[PET-OMat-S (machine-learned potential)] Si2CSn [Fmm2, no. 42], uniaxial strain ε = +1% along [001]: mean atomic volume = 19.1 A^3/atom
[PBE] alpha-MoB2 [P6/mmm, no. 191]: mean atomic volume = 8.8 A^3/atom [measured: volume 8.14 Å³/atom (diffraction)]
[SevenNet-0 (machine-learned potential)] wurtzite ZnS, uniaxial strain ε = +2.4% along [0001]: mean atomic volume = 20.5 A^3/atom [measured: unstrained ZnS (P63mc): volume 19.81 Å³/atom (diffraction)]
[r2SCAN] fcc Ca, (001) plane strained biaxially by -1.5%: mean atomic volume = 42.7 A^3/atom [measured: unstrained Ca (Fm-3m): volume 43.34 Å³/atom (diffraction)]